Simulation summary

crystal, space group, measured, method, calculated band gap Eg [eV]
A15 trimolybdenum silicide, -, "band gap 0 eV (a metal, no gap)", r2SCAN, 0.00
rhombohedral yttrium orthoaluminate, R-3c, -, r2SCAN, 5.67
Ca3AlAs3, Pnma, -, r2SCAN, 1.08
orthorhombic KTaB2O6, Pmn2_1, -, r2SCAN, 4.25